Calculated properties

[GGA-PBEsol] SiSeS (space group #24): V/N = 23.6 Å³/atom
[r²SCAN+D3(BJ)] selenium(IV) oxide (space group #26), +2% [010] uniaxial strain: V/N = 14.2 Å³/atom; vs observed: unstrained SeO2 (P42/mbc): volume = 14.75 Å³/atom (286 K, diffraction)
[r²SCAN] Sr3BSbO3 (space group #194): V/N = 21.1 Å³/atom
[r²SCAN] AlTiTa (space group P4/nmm): V/N = 17.0 Å³/atom
[GGA-PBEsol] CaScAu2Pb2 (space group P-3m1) (remark: doubtful: it relaxed to a cell whose proportions differ from the given one's by over 8%): V/N = 23.3 Å³/atom
[GGA-PBEsol] Ba4SeTe3 (space group Pmmm), at 6 GPa: V/N = 35.2 Å³/atom
[PET-OMat-S (machine-learned potential)] aluminum arsenide (space group #136), -1.2% [110] uniaxial strain: V/N = 24.6 Å³/atom; vs observed: unstrained AlAs (F-43m): volume = 22.67 Å³/atom (diffraction)
[r²SCAN] Sc2ZrZnC (space group #123): V/N = 18.1 Å³/atom
[PET-OMat-S+D3(BJ) (machine-learned potential)] ceria (cerium(IV) oxide) (space group #225): V/N = 13.4 Å³/atom; vs observed: volume = 13.19 Å³/atom (295 K, diffraction)
[GGA-PBEsol] K3AgC4N4 (space group #161): V/N = 20.2 Å³/atom
[r²SCAN] cubic strontium fluoride (space group #225): V/N = 16.2 Å³/atom; vs observed: volume = 15.54 Å³/atom (diffraction)
[GGA-PBEsol] ZrNbW2N4 (space group #25): V/N = 10.4 Å³/atom
[PET-OMat-S (machine-learned potential)] V6SnSb (space group #200): V/N = 15.2 Å³/atom
[PET-MAD-S 1.6 (machine-learned potential)] Ag2HgSnS3Se (space group #8), +1% [010] uniaxial strain: V/N = 25.6 Å³/atom
[PET-OMAD-S (machine-learned potential)] boron subarsenide (B6As): V/N = 9.2 Å³/atom
[r²SCAN] molybdenum diarsenide (space group #187): V/N = 19.0 Å³/atom; vs observed: MoAs2 (C2): volume = 16.77 Å³/atom (diffraction)
[WC] orthorhombic potassium niobium oxide, (001) biaxial strain, ε = +2.4%: V/N = 13.3 Å³/atom; vs observed: unstrained KNbO3 (Amm2): volume = 12.94 Å³/atom (diffraction)
[OFR2] ScTe (space group P4/nmm): V/N = 24.6 Å³/atom; vs observed: ScTe (P63/mmc): volume = 24.71 Å³/atom (293 K, diffraction)
[r²SCAN] Zn2LaSi2 (space group #123): V/N = 18.7 Å³/atom
[DFT-LDA] cadmium selenide (space group #194): V/N = 22.0 Å³/atom; vs observed: CdSe (P63mc): volume = 28.05 Å³/atom (diffraction)
[rev-vdW-DF2] Sn2PtSe6 (space group #164): V/N = 24.7 Å³/atom
[PET-OMAD-S (machine-learned potential)] ordered Ga0.25In0.75As (space group #10): V/N = 22.1 Å³/atom
[r²SCAN] CsCl-type CoFe, (110) biaxial strain, ε = +1.2%: V/N = 11.6 Å³/atom; vs observed: unstrained CoFe (Pm-3m): volume = 11.66 Å³/atom (diffraction)
[HSE] Au3Sn (space group #59): V/N = 19.1 Å³/atom